DFT results

With r2SCAN+rVV10, we obtain for AuK2Sb [Cmcm] a compression modulus of 21 GPa.
With r2SCAN meta-GGA, we obtain for La4OSe6V [P6_3mc] a compression modulus of 70 GPa.
Calculations on Ag3Ga3Se8Si [P-4] with r2SCAN+rVV10 yield a compression modulus of 50 GPa.
Measurements on CRe2 (P63/mmc) find a bulk modulus of 375 GPa (single crystal, single-crystal XRD under compression). With r2SCAN meta-GGA, we obtain for CRe2 [P6_3/mmc] a compression modulus of 425 GPa.
With r2SCAN meta-GGA, we obtain for Al2CrPd9 [P4/mmm] a compression modulus of 176 GPa.
Calculations on low-temperature phase MnBi [P63/mmc] with r2SCAN meta-GGA yield a compression modulus of 49 GPa.
With r2SCAN meta-GGA, we obtain for LaCoCuP2 [I-4m2] a compression modulus of 104 GPa.
Calculations on GeSn2Sr6 [P-62m] with r2SCAN meta-GGA yield a compression modulus of 30 GPa.